Simulation summary

Compound	Space group	Case	Theory	Computed minimum direct energy gap [eV]	measured
Nb₂O₅	Pmmn, #59	-	r2SCAN meta-GGA	3.421	Nb2O5 (orthorhombic T-phase, Pbam): band gap = 3.42 eV (powder, UV-vis spectroscopy)
SnGeSi	Cm	(010) surface, 4.2 Å film, hydrogen-capped	DFT (PBE)	1.981	-
Ge₂STe	Cm, #8	(010) surface, film thickness 12.1 Å	HSE06 hybrid DFT	1.421	-
GeSiO₄	P2₁2₁2, #18	(010) surface, film thickness 9.4 Å	HSE06@PBE	4.989	-
Ga₂AlSbAs₂	Imm2, #44	-	HSE06 hybrid DFT	1.255	-
In₂GaAlAs₃P	Cm, #8	(010) surface, film thickness 8.2 Å	PBE0@PBE	2.614	-
SnBiSbTe₄	R3m, #160	-	PBE0	1.069	-
2H-ZnS	-	(11-20) surface, film thickness 3.8 Å	DFT (PBE)	3.186	bulk ZnS (2H, P63mc): band gap = 3.91 eV (2 K, gap at Gamma)
Mg₂SSe	R3m, #160	-	HSE06@PBE	3.794	-
HfZrO₄	P2₁, #4	(001) surface, film thickness 5.2 Å	DFT (PBE)	2.405	-
GeSi3	Pmn21	(100) surface, 3.9 Å film, hydrogen-capped	HSE06@PBE	2.829	-
β-Ge3N4	P63/m	(0001) surface, 7.7 Å film	DFT-LDA	0.963	-
B₃As₂Sb	Imm2, #44	-	HSE06@PBE	1.985	-
GaS	R-3m, #166	sheet, 3-layer-thick film	r2SCAN+D3(BJ)	2.269	GaS (3-layer polytype, R-3m): band gap = 2.55 eV (film, room-temperature photoluminescence)
CaMoO₄	I4₁/a, #88	(001) surface, film thickness 13.8 Å	HSE06@PBE	5.205	bulk CaMoO4 (tetragonal scheelite, I41/a): band gap = 3.79 eV (powder, UV-vis diffuse reflectance)
Sb₂SeTe₂	R3m, #160	sheet, 1L	DFT-LDA	0.846	bulk Sb2SeTe2 (alloy, R-3m): band gap = 0.24 eV (300 K, infrared transmission)
AlPN₂	C2/m, #12	sheet, 2-layer-thick film	PBE0@PBE	3.682	-
CsRbCl2	P4/mmm	(110) surface, 13.5 Å film	DFT (PBEsol)	4.610	-
Cs₂O	R-3m, #166	(11-20) surface, film thickness 10.7 Å	r2SCAN meta-GGA	0.840	bulk Cs2O (R-3m): smallest direct gap = 2.2 eV (powder, 4.2 K, optical absorption)
TiSn₂S₆	C2/m, #12	sheet, 2-layer-thick film	AM05	0.902	-
Al₅PAs₄	R3m, #160	(11-20) surface, film thickness 6.0 Å	HSE03	0.796	-
ZrO₂	-	(001) film, thickness ≈ 8 Å, Ge substituted for the outermost Zr	HSE06@PBE	4.412	-
wurtzite InN	-	(11-20) surface, film thickness 9.0 Å	LAK	0.694	bulk InN (P63mc): band gap = 0.7 eV (approximate)
stishovite (SiO₂)	P4₂/mnm, #136	(001) surface, film thickness 4.0 Å	HSE06@PBE	4.054	bulk SiO2 (P42/mnm): optical gap = 8.75 eV (single crystal, 290 K, optical absorption threshold)
PAsO4	Pnma	sheet, 2 layers	HSE06@PBE	6.131	-
CaI₂	Pnnm, #58	(001) surface, film thickness 6.8 Å	HSE06@PBE	4.510	-
chalcopyrite AgInTe₂	-	(110) surface, film thickness 6.8 Å	HSE06@PBE	1.865	bulk AgInTe2 (I-42d): smallest direct gap = 1.12 eV (300 K, absorption)
Y₂O₃	R-3c, #167	(0001) surface, film thickness 7.5 Å	HSE06@PBE	4.558	bulk Y2O3 (Ia-3): band gap = 5.6 eV (approximate value)
In2AlSb3	I-4m2	-	HSE06@PBE	0.870	-
GeHfO₄	Cmmm, #65	(100) surface, film thickness 13.1 Å	HSE06@PBE	2.774	-
MgZnSe₂	P6₃mc, #186	-	HSE06@PBE	2.491	-
SbAsI₆	R3, #146	sheet, 2-layer-thick film	PBE0@PBE	3.456	-